First-principles data

Fe3Al (Fm-3m), +2% biaxial strain in the (001) plane by LDA -> density of states within about 0.2 eV of the Fermi energy 1.359 states/eV per atom, average band velocity magnitude at E<sub>F</sub> 1.528 10⁵ m/s, near-E<sub>F</sub> spin polarization 38.28 %
FeGe<sub>2</sub> (I4/mcm), P = 6 GPa by rMGGAC -> density of states within about 0.2 eV of the Fermi energy 0.365 states/eV per atom, near-E<sub>F</sub> spin polarization -8.43 %, largest on-site spin moment 1.892 Bohr magnetons [experimental value: FeGe2 (tetragonal Al2Cu type, I4/mcm) at ambient pressure: ordered moment 1.2 μB (for Fe)]
Au2In2BiSb (P-4m2), +1% biaxial strain in the (001) plane by PET-OMat-S (machine-learned potential) -> cell volume per atom 27 Å³/atom
RhAlMo<sub>2</sub> (P4/mmm) by optB88-vdW -> density of states within about 0.2 eV of the Fermi energy 0.616 states/eV per atom, average band velocity magnitude at E<sub>F</sub> 3.379 10⁵ m/s
ordered Cd<sub>0.75</sub>Hg<sub>0.25</sub>SbAs (R3m), (0001) biaxial strain, ε = +3% by PBEsol -> density of states within about 0.4 eV of the Fermi energy 0.398 states/eV per atom, direction-averaged in-plane stress σ<sub>ip</sub> (positive for tension) 2.076 GPa
CdBa<sub>2</sub>O<sub>3</sub> (P-3m1) by LAK -> hole effective mass m<sub>h</sub>* harmonically averaged over directions 1.050 m_e
Hg3SeTe2 (P3m1), on the lattice of Cd3SeTe2 by r²SCAN -> average nearest-neighbor distance 2.749 angstrom, mean bond length between the Hg site and its 4 nearest neighbours 2.781 angstrom
MoN<sub>2</sub> (P6<sub>3</sub>/mmc), P = 2.5 GPa by r²SCAN -> length of lattice vector a 2.907 angstrom, cell parameter along the c axis 7.715 angstrom, density 7.293 g/cm3, average nearest-neighbor distance 1.614 angstrom, shortest Mo–neighbor distance in the first coordination shell 2.086 angstrom, longest Mo–X distance (X = first-shell neighbor) 2.086 angstrom
c-BN, +2.4% axial strain in the [001] direction by TM -> cell volume per atom 6 Å³/atom [experimental value: unstrained BN (F-43m): volume 5.91 Å³/atom (diffraction)]
HfZr3Hg2 (P4mm), on the lattice of HfZr3Pt2 by PBEsol -> calculated band gap E<sub>g</sub> 0.0 eV
LaNiBi (F-43m) by r²SCAN -> length of lattice vector a 6.705 angstrom, density 8.958 g/cm3, average nearest-neighbor distance 2.903 angstrom, average distance between Ni and its 8 nearest neighbours 2.903 angstrom
Ge3Si7 (I-4m2) by mTASK -> hole effective mass m<sub>h</sub>* harmonically averaged over directions 0.202 m_e
In3GaAsSb3 (R3m) by PET-OMat-S (machine-learned potential) (remark: without LO-TO splitting) -> highest Γ-point phonon frequency 196 1/cm
GaAu (P2<sub>1</sub>/m), with the lattice vectors of AuSn by PBEsol (remark: doubtful) -> average nearest-neighbor distance 2.716 angstrom
PtZnIn2 (P63/mmc) by PBEsol -> density of states within about 0.2 eV of the Fermi energy 0.467 states/eV per atom
Y<sub>3</sub>GeTeSe (C2) by r2SCAN+SOC -> density of states within about 0.4 eV of the Fermi energy 0.314 states/eV per atom, alloy formation enthalpy from the Immm parent compounds Y<sub>3</sub>GeTe<sub>2</sub> and Y<sub>3</sub>GeSe<sub>2</sub> 19.23 meV per atom
SrNaAs (F-43m) by optB88-vdW -> min. optical phonon freq. at Γ (imag. as negative) 156.4 1/cm
AlTe (R-3m), initial structure: C2/m by r2SCAN50 -> calculated lowest direct band-gap energy E<sub>dir</sub> 4.400 eV
InAl4SbAs4 (Imm2), at 6 GPa by r²SCAN (remark: doubtful) -> orientationally averaged electronic relative permittivity ε<sub>r</sub>,∞ 9.046, directionally averaged long-wavelength refractive index 3.008
HfTiAl6 (P4/mmm) by MACE-MPA-0 (machine-learned potential) -> min. optical phonon freq. at Γ (imag. as negative) 121.0 1/cm
Mo<sub>3</sub>N (P-6m2) by r²SCAN (remark: doubtful; without LO-TO splitting) -> highest Γ-point phonon frequency 540 1/cm
AgSnGe (F-43m) by r²SCAN -> min. optical phonon freq. at Γ (imag. as negative) 83.10 1/cm
MoFr<sub>2</sub>OI<sub>5</sub> (I4mm) by HISS (remark: not the ground state) -> calculated band gap E<sub>g</sub> 2.1 eV
CoSiSO<sub>2</sub> (Pmc2<sub>1</sub>), P = 4 GPa by HSE06 -> largest on-site spin moment 0.995 Bohr magnetons